DFT results

We ran PBE on Sc3InGaN5 in R3m and found that its effective mass of electrons is 0.54 m0. When LiYOTe in P3m1, no. 156 is calculated with PBE, the ρ_calc is 4.617 g/cm^3, the average nearest-neighbor distance is 2.187 angstrom, the unit cell dimension a is 4.055 angstrom, the cell length c is 6.047 angstrom and the avg. 1NN shell distance (Li site) is 1.931 angstrom. We ran LDA on Al3FeLa2 in R-3m, no. 166 and found that its mean density of states in a window of roughly ±0.2 eV centred on E_F is 0.962 states/eV per atom, its spin polarization near the Fermi level is -35.16 % and its largest local magnetic moment (spin contribution) is 2.153 μ_B. When InBSb2 in R3m, no. 160 (pressurized to 1.5 GPa) is calculated with r²SCAN+D4 (remark: doubtful), the mean Fermi speed is 4.367 10⁵ m/s. We ran PBEsol on KLaTi2O6 in P4/mmm (+3.6% shear strain between [100] and [001]) and found that its calculated bandgap is 1.81 eV. We ran PBE on rock-salt TiC (pressurized to 6 GPa) and found that its calculated bandgap is 0.00 eV. When ordered Hf0.5Zr0.5Se2 in C2/m, no. 12 is calculated with vdW-DF-cx, the average volume per atom is 24.8 Å³ per atom. We ran CHGNet 0.3.0 (machine-learned potential) on ZrHfTi2O8 in P-1 (+1% biaxial strain in the (001) plane) and found that its average volume per atom is 11.9 Å³ per atom. We ran MACE-MPA-0 (machine-learned potential) on TaLaSr2O6 in P4/mmm, no. 123 and found that its heat of formation is -2.94 eV/atom. When MgAlInO4 in R3m, no. 160 ([11-20]–[0001] shear strain: +3%) is calculated with MACE-MPA-0 (machine-learned potential), the energy relative to the unstrained structure is 2.357 meV atom⁻¹ and the shear stress is 2.178 GPa. We ran LDA on Ru2PtTiSi4 in Pm, no. 6 (pressurized to 10 GPa) and found that its calculated bandgap is 0.00 eV. When KNaNiF4 in I4mm is calculated with PBE0, the largest local magnetic moment (spin contribution) is 1.728 μ_B. When In2O3 in P-3m1 is calculated with GW (G₀W₀@PBE), the calculated bandgap is 1.39 eV. Measurements on In2O3 (cubic, Ia-3) find a band gap of 2.8 eV (direct). We ran PBEsol on SnMgAu2La2 in P3m1, no. 156 and found that its mean density of states in a window of roughly ±0.2 eV centred on E_F is 0.746 states/eV per atom. We ran PBEsol on FeNa4O3 in Cc, no. 9 (uniaxial strain ∥ [001]: -1%) and found that its calculated bandgap is 0.43 eV. We ran GFN1-xTB (tight binding) on BAs in P6_3/mmc, no. 194 and found that its average volume per atom is 17.1 Å³ per atom. In the lab, BAs (F-43m) shows a volume of 13.63 Å³/atom (diffraction). We ran GW (G₀W₀@PBE) on B3N2As in Cm, no. 8 and found that its calculated E_g (direct) is 2.161 eV. We ran TPSS on Sc2AlN3 in C2/m, no. 12 (C2/m atomic arrangement with 50% mixed pairs) (remark: doubtful: it includes the strain energy of another functional's geometry) and found that its heat of formation is -1.68 eV/atom. When ZrGeO4 in I-4m2, no. 119 is calculated with PBE+U, the calculated bandgap is 2.48 eV. We ran PBEsol on SnTi2 in P6_3/mmc, no. 194 (pressurized to 2.5 GPa) (remark: doubtful) and found that its mean density of states in a window of roughly ±0.2 eV centred on E_F is 0.532 states/eV per atom. We ran PBEsol on a two-dimensional structure of TaSe2 (remark: without LO-TO splitting) and found that its highest Γ-point phonon frequency is 260 cm^-1. When a two-dimensional structure of SbInSeTe2 is calculated with PBEsol, the calculated bandgap is 0.48 eV. When ordered Si0.625Ge0.375 in P-43m, no. 215 (pressurized to 2 GPa) is calculated with PBEsol, the harmonic mean of the directional hole effective masses is 0.178 m0. We ran LDA on SrHF in F-43m, no. 216 (+0.75% (001) biaxial strain) and found that its calculated bandgap is 4.20 eV. When ScLuO3 in P3m1, no. 156 is calculated with SevenNet-0 (machine-learned potential), the average volume per atom is 12.0 Å³ per atom. We ran SevenNet-l3i5 (machine-learned potential) on epsilon-Cu3Sn in Pmmn (+1.2% biaxial strain in the (001) plane) and found that its average volume per atom is 14.5 Å³ per atom. Experimentally, unstrained Cu3Sn (Pmmn) has a volume of 14.05 Å³/atom (diffraction). When CSi5N8 in I-4, no. 82 is calculated with GFN1-xTB (tight binding), the effective mass of electrons is 1.00 m0. When MgSn3O4 in Amm2 is calculated with HSE06 (remark: doubtful: the cells may differ in a second way, such as a distortion that only some of them made, so their differences needn't come from the stated change), the calculated bandgap is 1.18 eV. We ran PBE+D3 on Al5NP4 in Imm2, no. 44 (uniaxial strain ∥ [010]: -1.6%) and found that its average volume per atom is 18.1 Å³ per atom. When ZrNb3 in Cmmm (+1.2% biaxial strain in the (001) plane) is calculated with PBE, the mean density of states in a window of roughly ±0.2 eV centred on E_F is 1.586 states/eV per atom and the mean Fermi speed is 3.553 10⁵ m/s. We ran PET-MAD-S 1.6 (machine-learned potential) on Sn3Ge5 in Cm and found that its heat of formation is 0.05 eV/atom. When Ta2ZrSi6 in C222, no. 21 (-1.6% (010) biaxial strain) is calculated with r2SCAN, the average volume per atom is 14.7 Å³ per atom.